Simulation summary

optB86b-vdW predicts that MnNi5Ga4 [P4/mmm] has a magnetic moment per atom of 0.41 μB/atom. vdW-DF-C09 gives HfPtVS6 [P312] a magnetic moment per atom of 0.11 μB/atom. HSE06 gives CsMnBr3 [Pm-3m] a magnetic moment per atom of 0.00 μB/atom. HSE06 predicts that MoNO5 [C2/c] (at 4 GPa) has a magnetic moment per atom of 0.14 μB/atom. PBEsol predicts that Cr2Ru3Rh3Cd4 [Pmmm] (remark: doubtful) has a magnetic moment per atom of 0.08 μB/atom. optB86b-vdW gives NiCu [Pm-3m] (in the IrCu lattice) a magnetic moment per atom of 0.13 μB/atom. PBEsol predicts that FePd4Ni4 [I4/mmm] has a magnetic moment per atom of 0.77 μB/atom. WC predicts that Mn3Fe2Co2 [Fmmm] (at 6 GPa) (remark: doubtful: the result may owe much to the strain of another method's geometry) has a magnetic moment per atom of 1.66 μB/atom. PBEsol gives CsCrTe2 [R3m] (+1% biaxial strain in the (0001) plane) a magnetic moment per atom of 0.75 μB/atom. PBEsol predicts that TaFe6Ga [P4/mmm] (+3% strain applied along the [001] axis) has a magnetic moment per atom of 1.42 μB/atom. PBEsol+SOC gives PdNi [Cmcm] (spins antiparallel between neighbouring (001) planes) a magnetic moment per atom of 0.00 μB/atom. r2SCAN gives Zn3PrBi2 [P-3m1] (+3.6% biaxial strain in the (0001) plane) a magnetic moment per atom of 0.41 μB/atom. SCAN predicts that MnGe [Pm-3m] (in the MnSi lattice) has a magnetic moment per atom of 0.41 μB/atom. In the lab, unstrained MnGe (cubic B20 (FeSi type), P213) shows a saturation moment per atom of 1 μB (ceramic, high-field magnetisation). AM05+U gives Sr2Fe2OSe2F2 [I4/mmm] (FM state) a magnetic moment per atom of 0.89 μB/atom. vdW-DF-cx gives MnGaNO [Pca21] (remark: not the ground state) a magnetic moment per atom of 1.25 μB/atom. HSE06 predicts that Cs2NaMnH6 [P-3m1] (under biaxial strain of +3% in the (0001) plane) has a magnetic moment per atom of 0.20 μB/atom. LAK predicts that Sc2TiInO6 [R3] has a magnetic moment per atom of 0.10 μB/atom. PBEsol+U+SOC gives PrVO3 [Pm-3m] a magnetic moment per atom of 0.05 μB/atom. r2SCAN gives Fe6GaGe [P-6m2] (under biaxial strain of -3% in the (0001) plane) a magnetic moment per atom of 1.81 μB/atom. PBEsol predicts that PdFeCl4 [I-4] (spins 90° spiral) has a magnetic moment per atom of 0.00 μB/atom. MGGAC predicts that CsScMnI6 [P312] (+3% biaxial strain parallel to (0001), zero out-of-plane strain) has a magnetic moment per atom of 0.56 μB/atom. revPBE0 gives InCrBF6 [P1] (spin-parallel state) a magnetic moment per atom of 0.44 μB/atom. CAM-B3LYP predicts that Mg2MoInO6 [R3] has a magnetic moment per atom of 0.10 μB/atom. mBEEF predicts that Ni2BiSbO8 [Imm2] has a magnetic moment per atom of 0.17 μB/atom. MS2 gives Cu2CoSnS4 [Fmm2] (-3% strain applied along the [010] axis) a magnetic moment per atom of 0.00 μB/atom. PBEsol predicts that V3MnO8 [Cm] has a magnetic moment per atom of 0.50 μB/atom. MGGAC predicts that MnCo7 [Fm-3m] (+2% biaxial strain in the (001) plane) has a magnetic moment per atom of 1.94 μB/atom. r2SCAN gives Rb2RuF6 [P-3m1] (on the lattice of Cs2RuF6) a magnetic moment per atom of 0.22 μB/atom. GAM gives Mn4Ni5 [I4/mmm] (remark: not the ground state) a magnetic moment per atom of 1.87 μB/atom. r2SCAN predicts that CaCrRh2 [P4/mmm] (P = 12 GPa) has a magnetic moment per atom of 0.62 μB/atom. TPSS predicts that KYFeCl6 [P312] has a magnetic moment per atom of 0.44 μB/atom. MS2 gives VI3 [C2/m] a magnetic moment per atom of 0.50 μB/atom. Experiment gives VI3 (R-3) a saturation moment per atom of 0.3 μB (magnetization).